{"compound": "BaIn₂O₄", "space_group": "P2₁/m", "method": "DFT-r2SCAN", "D_calc [g cm⁻³]": 6.22, "ΔE vs. competing phases [meV/atom]": -18, "atomisation energy per atom [eV/atom]": 4.77}
{"compound": "10^18.9 cm⁻³ Al-doped 4H-SiC from growth at 1800 °C and anion share 0.8", "method": "Our DFT code (r²SCAN)", "log10 p (cm^-3)": 18.16, "log10(compensating charge concentration [cm^-3])": 12.75, "dopant chemical potential relative to saturation [eV]": -1.07}
{"compound": "HfO2: monoclinic HfO2 with 1 Mg and 1 O added, in charge state +2, structure da0940", "method": "DFT-r2SCAN", "energy relative to the starting structure [eV]": -0.01}
{"compound": "AcIr", "space_group": "Cmcm", "method": "DFT-PBE", "magnetic moment per atom [μ_B/atom]": 0.00}
{"compound": "Th₂N₂S", "space_group": "P3̄m1", "method": "DFT-HSE06", "calculated band gap [eV]": 2.42}
{"compound": "arsenic-doped ZnTe with a dopant concentration of 10^18.06 cm⁻³, annealed at 500 °C after growth at 1000 °C, an anion share of 0.48 and a hydrogen partial pressure of 10^−1 bar", "method": "HSE (33% exact exchange) defect energies in mass action", "remark": "in holes, at the solubility limit", "log10 of the doping limit in cm⁻³": 19.43}
{"compound": "K2ZrTeO6", "space_group": "R3", "method": "DFT-r2SCAN", "E_f [eV/atom]": -2.23}
{"compound": "Li₂SiO₃", "space_group": "C222₁", "method": "DFT-PBEsol", "E_f [eV/atom]": -2.56, "measured": "Li2SiO3 (Cmc21): formation enthalpy -1648.1 kJ/mol (298 K)"}
{"compound": "marcasite-type NiSe2", "space_group": "Pnnm", "method": "r²SCAN+rVV10", "calculated lowest direct bandgap [eV]": 0.45}
{"compound": "B1 BaS", "method": "DFT-r2SCAN", "volume [Å3/atom]": 33.2, "measured": "volume 32.58 Å³/atom (diffraction)"}
{"compound": "Cs₃MgBrCl₄", "space_group": "I4/mcm", "method": "r²SCAN+rVV10", "E_f [eV/atom]": -2.26}
{"compound": "PrNiAs₂", "space_group": "P2₁/m", "method": "DFT-PBEsol", "remark": "4f moments left out", "magnetic moment per atom [μ_B/atom]": 0.00}
{"compound": "Rh2IrPd", "space_group": "R-3m", "method": "DFT-r2SCAN", "remark": "the magnetic order is undecided", "magnetic moment per atom [μ_B/atom]": 0.09}
{"compound": "Na₄SiO₄", "space_group": "Cmcm", "method": "DFT-HSE06", "calculated band gap [eV]": 4.84}
{"compound": "10 nm of Si with 4×10²⁰ cm⁻³ P on 1×10¹⁸ cm⁻³ B, after 50 s at 1000 °C with 0.4 times the interstitials", "method": "VASP (LDA)", "sheet resistivity [Ω/sq]": 300, "active dopant concentration at the surface [10¹⁹ cm⁻³]": 17.3}
{"compound": "Pt₄AgGe(001)", "space_group": "P1̄", "method": "RPBE", "ΔE_O (RPBE) [eV]": 2.28, "ΔE_ads(OOH) at the RPBE level [eV]": 4.31, "relative adsorption energy E_ad(O) − E_ad(OOH) at the RPBE level [eV]": -2.03}
{"compound": "Ce2Hf4W9Re3", "space_group": "P-3m1", "method": "DFT-PBE", "calculated band gap [eV]": 0.00}
{"compound": "SmOs₂Si₂", "space_group": "I4/mmm", "method": "DFT-r2SCAN", "volume [Å3/atom]": 17.1}
{"compound": "AlN with 3% GaN, doped with 10^15.8 cm⁻³ Mg, grown at 1250 °C with anion share 0.9 and 10^−2 bar of hydrogen, annealed at 800 °C", "method": "VASP (PBEsol with hybrid band edges)", "remark": "hydrogen from H2 or its compound with the anion, whichever gives it the lower chemical potential", "acceptor level above the valence band maximum [eV]": 1.20}
{"compound": "MgHg", "space_group": "Pm-3m", "system": "(111) surface", "method": "DFT-r2SCAN", "surface formation energy [J/m^2]": 0.69}
{"compound": "FrPaO₃(211)", "space_group": "Pm3̄m", "method": "r²SCAN+rVV10", "surface formation energy [J/m^2]": 1.03}
{"compound": "CuI:Zn ([Zn] = 10^15 cm⁻³, growth temperature 250 °C, anion share 1)", "method": "HSE (33% exact exchange) defect energies in mass action", "remark": "an upper limit", "log10(compensating charge concentration [cm^-3])": 12}
{"compound": "ZnTe:Li ([Li] = 10^15 cm⁻³, growth temperature 930 °C, anion share 1)", "method": "HSE (33% exact exchange) defect energies in mass action", "remark": "in holes, at the solubility limit", "log10 of the doping limit in cm⁻³": 19.63}
{"compound": "In₂TeSe₄", "space_group": "I4/m", "method": "r²SCAN+rVV10", "D_calc [g cm⁻³]": 5.61, "ΔE vs. competing phases [meV/atom]": -2, "atomisation energy per atom [eV/atom]": 3.15}